DFT results

[r2SCAN meta-GGA] Sc2SbBi (space group #166): formation energy = -1.00 eV per atom
[PET-MAD-S 1.6 (machine-learned potential)] C11H24Cl6In2Te2 (space group #2) (remark: doubtful: it includes the strain energy of another functional's geometry): formation energy = -0.35 eV per atom
[DFT-LDA] NbW2AlC2 (space group #194) (remark: doubtful: it includes the strain energy of another functional's geometry): formation energy = -0.24 eV per atom
[vdW-DF2] RuNi2Cu2 (space group #44) (remark: doubtful: it includes the strain energy of another functional's geometry): formation energy = 0.22 eV per atom
[DFT (PBEsol)] MnCu2Sn (space group #139) (remark: not the ground state): formation energy = 0.10 eV per atom
[PET-MAD-S 1.6 (machine-learned potential)] Sn7C6Si (space group #160): formation energy = 0.96 eV per atom
[SCAN] LuTaO4 (space group I41/amd): formation energy = -3.40 eV per atom
[r2SCAN meta-GGA] Ba2Mg4PdPt (space group Pm): formation energy = -0.53 eV per atom
[PET-OMAD-S (machine-learned potential)] Nb4Al3 (space group #191): formation energy = -0.30 eV per atom
[vdW-DF2] Zn6MnO8 (space group #225) (remark: doubtful: it includes the strain energy of another functional's geometry): formation energy = -1.56 eV per atom
[MS1] rock-salt PuAs: formation energy = -1.16 eV per atom
[r2SCAN+SOC] Sr2Pd3AuBi4 (space group #115) (remark: doubtful: it includes the strain energy of another functional's geometry): formation energy = -0.55 eV per atom
[DFT (PBEsol)] Au4Al4TeSe7 (space group Pm): formation energy = -0.43 eV per atom
[rVV10] Sn2SbTe2Se (space group #6): formation energy = -0.16 eV per atom
[DFT (PBEsol)] SiO2 (space group C2/m): formation energy = -2.77 eV per atom [lab value: SiO2 (P3221): formation enthalpy = -910.6 kJ/mol (298.15 K, CODATA key value)]
[MACE-MPA-0 (machine-learned potential)] Fe3CoNi4 (space group #12): formation energy = -0.05 eV per atom
[PET-OMat-S (machine-learned potential)] BaAu2SiS3Se (space group C2), C2 order with 50% unlike pairs: formation energy = -0.84 eV per atom
[DFT (PBEsol)] Sn13C (space group #44): formation energy = 0.22 eV per atom
[r2SCAN meta-GGA] Mg2CdSn3O6 (space group #8): formation energy = -1.81 eV per atom
[DFT-LDA] CaCdOS (space group P63mc) (remark: doubtful: it includes the strain energy of another functional's geometry): formation energy = -1.89 eV per atom
[DFT (PBEsol)] Co2Ag2Ru3 (space group Cm): formation energy = 0.41 eV per atom
[r2SCAN+rVV10] Pb4HgTe5 (space group #139) (remark: doubtful: it includes the strain energy of another functional's geometry): formation energy = -0.39 eV per atom
[r2SCAN meta-GGA] AuPd2NiSn2 (space group #156): formation energy = -0.26 eV per atom
[RPA@r2SCAN] CdSnP2 (space group #115): formation energy = -0.13 eV per atom [lab value: CdSnP2 (I-42d): formation enthalpy = -89.8 kJ/mol, or -0.233 eV/atom]